Simulation summary

| formula | symmetry | system | measured | theory | remark | result |
|---|---|---|---|---|---|---|
| monoclinic CoPdSi₂ | P2₁, monoclinic | - | - | r2SCAN+rVV10 | doubtful: it includes the strain energy of another functional's geometry | heat of formation -0.33 eV per atom |
| rutile germanium(IV) oxide | - | (001) biaxial strain, ε = +3% | unstrained GeO2 (rutile, P42/mnm): a = 4.39, c = 2.86 Å, density = 6.2777 g/cm³ (298 K, X-ray density) | DFT (PBE) | - | unit-cell parameter a 4.621 angstrom; c lattice constant 2.861 angstrom; mass density 5.688 g/cm^3; mean NN distance 1.893 angstrom; distance from germanium to the closest atom in its first coordination shell 1.893 angstrom; maximum distance from Ge to its first-shell neighbors 2.027 angstrom |
| Ta | Im-3m | - | C44 = 82.6 GPa (single crystal), Poisson's ratio = 0.342 (bcc), longitudinal speed of sound = 4.16 km/s (300 K, Hill average of single-crystal elastic constants), transverse speed of sound = 2.03 km/s, Debye temperature = 240 K (compiled low-temperature limit) | DFT (PBEsol) | - | elastic stiffness c44 82.60 GPa; Poisson's ratio (Voigt–Reuss–Hill average) 0.344; longitudinal sound velocity vl (polycrystalline) 4.241 km/s; transverse acoustic velocity vT in polycrystalline form 2.066 km/s; Debye temperature (elastic) 265.2 K |
| hexagonal Cu₅Ni | P6̄m2, hexagonal | - | - | r2SCAN meta-GGA | - | theoretical band-gap energy 0.00 eV |
| hexagonal aluminium monoxycarbide | P6̄m2, hexagonal | - | - | DFT-LDA | - | volume 10.3 Å³ per atom |
| tetragonal BaNi₂As₂ | I4/mmm, tetragonal | 20 GPa | - | DFT (PBE) | - | density of electronic states g(E) within roughly 0.2 eV on either side of the Fermi level 0.525 states/eV per atom |
| w-indium mononitride | - | - | a = 3.538, c = 5.703 Å (wurtzite), density = 6.81 g/cm³ (298 K) | DFT (PBEsol) | - | unit-cell parameter a 3.531 angstrom; c lattice constant 5.703 angstrom; mass density 6.947 g/cm^3; mean NN distance 2.152 angstrom |
| Re3C | Cmcm | at 6 GPa | - | DFT (PBE) | - | unit-cell parameter a 2.789 angstrom; lattice parameter b 9.241 angstrom; c lattice constant 7.601 angstrom; mass density 19.34 g/cm^3; mean NN distance 2.150 angstrom; ⟨dNN⟩ (C site, 6-fold coordination) 2.151 angstrom |